PET-OMat-S (machine-learned potential) run on NiAgAl in I4mm finished: Hill-averaged shear modulus G_H = 42.10 GPa, E_Hill = 113.2 GPa, elastic tensor component C11 = 148.2 GPa, elastic tensor component C12 = 114.8 GPa, elastic tensor component C13 = 105.2 GPa, elastic tensor component C33 = 145.1 GPa
PET-OMAD-S (machine-learned potential) run on Ta4AsP3 in C2 finished: Hill-averaged shear modulus G_H = 104.3 GPa, E_Hill = 265.9 GPa, maximum zone-centre phonon frequency ω_max of the modelled cell = 401.6 cm^-1, formation energy referenced to the I41md phases of TaP and TaAs = 9.282 meV per atom, ν_VRH = 0.275, polycrystalline longitudinal sound velocity = 5.369 km s⁻¹
SevenNet-0 (machine-learned potential) run on Hf3ZrN4 in P-6m2 finished: Hill-averaged shear modulus G_H = 107.6 GPa, E_Hill = 284.5 GPa, elastic tensor component C11 = 392.9 GPa, elastic tensor component C12 = 197.1 GPa, elastic tensor component C13 = 182.0 GPa, elastic tensor component C33 = 500.0 GPa
MACE-MPA-0 (machine-learned potential) run on TiTaN2 in P-3m1 finished: Hill-averaged shear modulus G_H = 147.1 GPa, E_Hill = 382.1 GPa, elastic tensor component C11 = 565.0 GPa, elastic tensor component C12 = 203.6 GPa, elastic tensor component C13 = 186.3 GPa, elastic tensor component C33 = 567.3 GPa
DFT (LDA) run on Pb2MgS3 in P-3m1 finished: Hill-averaged shear modulus G_H = 34.70 GPa, E_Hill = 89.37 GPa, elastic tensor component C11 = 107.0 GPa, elastic tensor component C12 = 45.05 GPa, elastic tensor component C13 = 54.28 GPa
PET-OMat-S (machine-learned potential) run on TaMoN2 in P-6m2 finished: Hill-averaged shear modulus G_H = 184.0 GPa, E_Hill = 470.4 GPa, elastic tensor component C11 = 601.5 GPa, elastic tensor component C12 = 211.6 GPa, elastic tensor component C13 = 221.9 GPa, elastic tensor component C33 = 673.1 GPa
DFT-PBEsol run on rock salt barium sulphide, at 2 gigapascals finished: Hill-averaged shear modulus G_H = 28.10 GPa, E_Hill = 72.11 GPa, elastic tensor component C11 = 127.8 GPa, elastic tensor component C12 = 19.15 GPa, elastic tensor component C44 = 17.48 GPa
DFT-PBEsol run on scheelite strontium tungstate finished: Hill-averaged shear modulus G_H = 31.78 GPa, E_Hill = 83.05 GPa, elastic tensor component C11 = 119.9 GPa, elastic tensor component C12 = 64.72 GPa, elastic tensor component C13 = 44.21 GPa
DFT-PBEsol run on wurtzite indium(III) antimonide in P6_3mc, wurtzite-type initial configuration finished: Hill-averaged shear modulus G_H = 20.06 GPa, E_Hill = 52.05 GPa, energy difference ΔE with respect to the zincblende phase = 11.64 meV per atom, ν_VRH = 0.297, hardness (Vickers, empirical estimate) = 3.029 GPa, polycrystalline longitudinal sound velocity = 3.503 km s⁻¹ [experimental value: InSb (F-43m): shear modulus = 23 GPa (isotropic average), Poisson's ratio = 0.298 (isotropic average of measured elastic constants), microindentation hardness = 220 kgf/mm², longitudinal speed of sound = 3.59 km/s (293 K); InSb (zincblende, F-43m): Young's modulus = 61.9 GPa (isotropic polycrystal average)]
PET-OMAD-S (machine-learned potential) run on rock-salt PbSe in Fm-3m, at 2 GPa finished: Hill-averaged shear modulus G_H = 23.04 GPa, E_Hill = 60.87 GPa, elastic tensor component C11 = 147.7 GPa, elastic tensor component C12 = 11.11 GPa, elastic tensor component C44 = 8.79 GPa, ν_VRH = 0.321 [experimental value: PbSe (Fm-3m) at ambient pressure: Young's modulus = 64.3 GPa (polycrystal, PECS sintered, resonant ultrasound spectroscopy), Poisson's ratio = 0.29 (300 K, ultrasonic pulse-echo); PbSe (clausthalite, Fm-3m) at ambient pressure: shear modulus = 25.9 GPa; PbSe (cubic, Fm-3m) at ambient pressure: C11 = 117.8 GPa (single crystal, 298 K), C44 = 15.53 GPa (single crystal, 298 K); PbSe (rock salt, Fm-3m) at ambient pressure: C12 = 19.8 GPa (195.8 K)]
PET-OMAD-S (machine-learned potential) run on ZnInGaSe4 in I-4 finished: Hill-averaged shear modulus G_H = 21.64 GPa, E_Hill = 54.41 GPa, elastic tensor component C11 = 56.69 GPa, elastic tensor component C12 = 33.10 GPa, elastic tensor component C13 = 26.18 GPa, elastic tensor component C33 = 53.01 GPa
DFT-PBEsol run on YPtBi (yttrium platinum bismuthide) in F-43m finished: Hill-averaged shear modulus G_H = 45.55 GPa, E_Hill = 118.5 GPa, elastic tensor component C11 = 159.5 GPa, elastic tensor component C12 = 68.77 GPa, elastic tensor component C44 = 45.67 GPa, ν_VRH = 0.301
PET-OMAD-S (machine-learned potential) run on Heusler TiRu2Al in Fm-3m finished: Hill-averaged shear modulus G_H = 96.40 GPa, E_Hill = 249.7 GPa, elastic tensor component C11 = 336.4 GPa, elastic tensor component C12 = 136.3 GPa, elastic tensor component C44 = 94.05 GPa, ν_VRH = 0.295
PET-OMAD-S (machine-learned potential) run on Mg3As2 (magnesium arsenide) in C2/m finished: Hill-averaged shear modulus G_H = 24.48 GPa, E_Hill = 63.80 GPa, maximum zone-centre phonon frequency ω_max of the modelled cell = 343.9 cm^-1, ν_VRH = 0.303, polycrystalline longitudinal sound velocity = 4.959 km s⁻¹, polycrystalline transverse sound velocity = 2.635 km s⁻¹
DFT-PBEsol run on antifluorite sodium sulphide finished: Hill-averaged shear modulus G_H = 18.35 GPa, E_Hill = 45.63 GPa, elastic tensor component C11 = 55.41 GPa, elastic tensor component C12 = 16.69 GPa, elastic tensor component C44 = 17.71 GPa [experimental value: C11 = 81.4 GPa (antifluorite), C12 = 33.4 GPa (antifluorite), C44 = 21.3 GPa (antifluorite)]
DFT-PBEsol run on B1 yttrium mononitride finished: Hill-averaged shear modulus G_H = 128.7 GPa, E_Hill = 308.6 GPa, elastic tensor component C11 = 348.2 GPa, elastic tensor component C12 = 82.39 GPa, elastic tensor component C44 = 125.9 GPa, ν_VRH = 0.199
SevenNet-0+D3(BJ) (machine-learned potential) run on CdCS3 in R-3c finished: Hill-averaged shear modulus G_H = 11.78 GPa, E_Hill = 33.01 GPa, elastic tensor component C11 = 87.24 GPa, elastic tensor component C12 = 60.03 GPa, elastic tensor component C13 = 45.17 GPa, elastic tensor component C33 = 54.01 GPa
SevenNet-l3i5 (machine-learned potential) run on ZrVC2 in P4/mmm finished: Hill-averaged shear modulus G_H = 154.7 GPa, E_Hill = 380.3 GPa, elastic tensor component C11 = 451.0 GPa, elastic tensor component C12 = 165.5 GPa, elastic tensor component C13 = 96.51 GPa, elastic tensor component C33 = 488.5 GPa
DFT-PBEsol run on Zn2SSe in P-4m2, -2% equibiaxial strain in (001) finished: Hill-averaged shear modulus G_H = 30.96 GPa, E_Hill = 81.98 GPa, elastic tensor component C11 = 129.2 GPa, elastic tensor component C12 = 38.38 GPa, elastic tensor component C13 = 63.35 GPa
PET-OMAD-S (machine-learned potential) run on α-titanium finished: Hill-averaged shear modulus G_H = 47.73 GPa, E_Hill = 124.9 GPa, elastic tensor component C11 = 174.6 GPa, elastic tensor component C12 = 79.08 GPa, elastic tensor component C13 = 68.97 GPa, elastic tensor component C33 = 195.8 GPa [experimental value: shear modulus = 44.8 GPa (polycrystal, annealed), Young's modulus = 115.7 GPa (293 K), C11 = 162.4 GPa (single crystal), C12 = 92 GPa (hcp alpha, single crystal, ultrasonic), C13 = 69 GPa (hcp alpha, single crystal, ultrasonic), C33 = 180.7 GPa (hcp, single crystal, 298 K)]
DFT-PBEsol run on Ca2ZnN2 in I4/mmm finished: Hill-averaged shear modulus G_H = 48.10 GPa, E_Hill = 122.1 GPa, elastic tensor component C11 = 161.0 GPa, elastic tensor component C12 = 35.61 GPa, elastic tensor component C13 = 44.26 GPa
PET-OMAD-S (machine-learned potential) run on Al2PSb in R3m finished: Hill-averaged shear modulus G_H = 30.27 GPa, E_Hill = 78.38 GPa, elastic tensor component C11 = 104.4 GPa, elastic tensor component C12 = 43.40 GPa, elastic tensor component C13 = 37.84 GPa, elastic tensor component C33 = 126.8 GPa
DFT-PBEsol run on ScAlN2 in R-3m finished: Hill-averaged shear modulus G_H = 160.5 GPa, E_Hill = 391.5 GPa, elastic tensor component C11 = 476.3 GPa, elastic tensor component C12 = 127.1 GPa, elastic tensor component C13 = 94.69 GPa
DFT-PBEsol run on zinc-blende InP in F-43m, -1.5% biaxial strain in the (111) plane finished: Hill-averaged shear modulus G_H = 32.17 GPa, E_Hill = 84.22 GPa, elastic strain energy = 5.377 meV per atom, average in-plane stress (tensile positive) = -2.193 GPa, ν_VRH = 0.309 [experimental value: unstrained InP (F-43m): shear modulus = 33 GPa, Young's modulus = 95 GPa (polycrystal), Poisson's ratio = 0.292 (isotropic average of measured elastic constants)]
SevenNet-l3i5 (machine-learned potential) run on YGaN2 in P3m1 finished: Hill-averaged shear modulus G_H = 31.41 GPa, E_Hill = 86.92 GPa, elastic tensor component C11 = 172.4 GPa, elastic tensor component C12 = 85.68 GPa, elastic tensor component C13 = 105.4 GPa, elastic tensor component C33 = 186.8 GPa
PET-OMAD-S (machine-learned potential) run on SrHBr (strontium hydride bromide) in P4/nmm finished: Hill-averaged shear modulus G_H = 22.21 GPa, E_Hill = 55.22 GPa, elastic tensor component C11 = 69.98 GPa, elastic tensor component C12 = 20.63 GPa, elastic tensor component C13 = 25.97 GPa, elastic tensor component C33 = 43.41 GPa
DFT-PBEsol run on rock-salt PbTe in Fm-3m, at 1 GPa finished: Hill-averaged shear modulus G_H = 28.62 GPa, E_Hill = 71.98 GPa, elastic tensor component C11 = 139.0 GPa, elastic tensor component C12 = 4.79 GPa, elastic tensor component C44 = 14.80 GPa [experimental value: PbTe (Fm-3m) at ambient pressure: shear modulus = 22.6 GPa, Young's modulus = 56.9 GPa; PbTe (altaite, Fm-3m) at ambient pressure: C11 = 105.3 GPa (298 K), C44 = 13.43 GPa (298 K); PbTe (Fm-3m) at ambient pressure: C12 = 7 GPa (single crystal, 300 K)]
DFT-PBEsol run on NaYO2 (sodium yttrium oxide) in R-3m finished: Hill-averaged shear modulus G_H = 55.91 GPa, E_Hill = 138.5 GPa, elastic tensor component C11 = 232.2 GPa, elastic tensor component C12 = 62.65 GPa, elastic tensor component C13 = 32.94 GPa
PET-OMAD-S (machine-learned potential) run on Cd3SnSe4 in P4/mmm finished: Hill-averaged shear modulus G_H = 27.42 GPa, E_Hill = 71.95 GPa, elastic tensor component C11 = 96.62 GPa, elastic tensor component C12 = 56.75 GPa, elastic tensor component C13 = 35.83 GPa, elastic tensor component C33 = 123.5 GPa
PET-OMat-S (machine-learned potential) run on WMoCSi in Pmm2 finished: Hill-averaged shear modulus G_H = 97.98 GPa, E_Hill = 258.9 GPa, ν_VRH = 0.321, polycrystalline longitudinal sound velocity = 6.071 km s⁻¹, polycrystalline transverse sound velocity = 3.115 km s⁻¹, θ_D from the mean sound velocity = 440.1 K
DFT-PBEsol run on zinc blende mercuric selenide finished: Hill-averaged shear modulus G_H = 14.20 GPa, E_Hill = 39.01 GPa, elastic tensor component C11 = 61.33 GPa, elastic tensor component C12 = 46.63 GPa, elastic tensor component C44 = 22.02 GPa, maximum zone-centre phonon frequency ω_max of the modelled cell = 166.2 cm^-1 [experimental value: shear modulus = 14.8 GPa (isotropic average of measured elastic constants), C11 = 61 GPa (300 K), C12 = 51 GPa (single crystal), C44 = 23 GPa (single crystal)]
DFT-PBEsol run on CaAl2Si2-type BaMg2As2 finished: Hill-averaged shear modulus G_H = 34.76 GPa, E_Hill = 84.32 GPa, elastic tensor component C11 = 92.27 GPa, elastic tensor component C12 = 27.41 GPa, elastic tensor component C13 = 27.41 GPa